First-principles data

When ordered Sn0.2Si0.8C in I-4, no. 82 is calculated with WC, the calculated energy gap is 1.5 eV. We ran PBEsol+DMFT on Co6Ti4ZrLu in I4/mmm, no. 139 and found that its calculated energy gap is 0.0 eV. When GaSbSe in Pm, no. 6 is calculated with DSH, the calculated energy gap is 1.8 eV. When MoZrGe2Si2 in C2/m, no. 12 is calculated with HSE, the calculated energy gap is 0.0 eV. We ran r2SCAN+D3(BJ) on ordered TiS0.5Se1.5 in Pm, no. 6 (+3% uniaxial strain along [100]) and found that its calculated energy gap is 0.0 eV. We ran HSEsol on AlCu2BSe4 in I-4, no. 82 (+3% uniaxial strain along [001]) and found that its calculated energy gap is 2.7 eV. We ran HSE on rock salt tin telluride (+1% biaxial strain in the (111) plane) and found that its calculated energy gap is 0.0 eV. Experiment gives unstrained SnTe (Fm-3m) a band gap of 0.2 eV. We ran optB86b-vdW on SrHfO3 in Cmcm (+1.5% biaxial strain in the (001) plane) and found that its calculated energy gap is 3.0 eV. As measured, unstrained SrHfO3 (cubic perovskite, Pm-3m) has a band gap of 6.1 eV. When ordered W0.75Mo0.25 in Ama2, no. 40 is calculated with optB88-vdW, the calculated energy gap is 0.0 eV. We ran SCAN on Ag2Ba2S2Se in C2/m, no. 12 (+1.5% biaxial strain in the (001) plane) and found that its calculated energy gap is 1.4 eV. We ran PBEsol+D3 on AuInTe2 in I-42d and found that its calculated energy gap is 0.0 eV. We ran evGW@r2SCAN on ordered Sc0.5Ga0.25Al0.25N in P2/m, no. 10 (+2% uniaxial strain along [100]) (remark: doubtful: the result may have an error that comes from the set-up or the analysis) and found that its calculated energy gap is 2.8 eV. We ran DD-r2SCANH on LiNbO3-type zinc metatitanate in R3c, no. 161 (+3% biaxial strain in the (0001) plane, other dimensions held) and found that its calculated energy gap is 5.0 eV. In the lab, unstrained ZnTiO3 (R-3) shows a band gap of 3.06 eV. We ran DFT-LDA on magnesium cyanamide in R-3m, no. 166 (-1% uniaxial strain along [11-20]) and found that its calculated energy gap is 3.5 eV. We ran HSE on Ga2SSeTe in Cm, no. 8 and found that its calculated energy gap is 1.5 eV. When CsLiMnTe2 in I-4m2 (+0.8% biaxial strain in the (001) plane) is calculated with evGW0@r2SCAN (remark: not the ground state), the calculated energy gap is 2.9 eV. We ran HSE on SnCd3Te4 in R-3m, no. 166 and found that its calculated energy gap is 0.0 eV. We ran evGW@r2SCAN on ordered Sc0.5Al0.5N in P3m1, no. 156 and found that its calculated energy gap is 4.8 eV. When GaK4Br5 in I4, no. 79 (+2% biaxial strain in the (001) plane) is calculated with MN12-SX, the calculated energy gap is 4.2 eV. We ran DD-RSH-CAM on NaYS2 in R3m and found that its calculated energy gap is 3.9 eV. As measured, NaYS2 (R-3m) has an optical gap of 4.01 eV (at room temperature, from photoluminescence excitation spectra, on an Eu-doped single crystal). When WV4Zr in F-43m, no. 216 (at 9 GPa) is calculated with HSE, the calculated energy gap is 0.0 eV. We ran evGW@r2SCAN on ordered In0.4Ga0.2Al0.4As in I-4m2, no. 119 (on the lattice of In2GaAl2P5) and found that its calculated energy gap is 1.7 eV. When AlRuMo2 in P4mm, no. 99 (on the lattice of Mo2RuCu) is calculated with GGA-PBEsol, the calculated energy gap is 0.0 eV. When La4Ni2Zn2BC in I4/mmm is calculated with HSE, the calculated energy gap is 0.0 eV.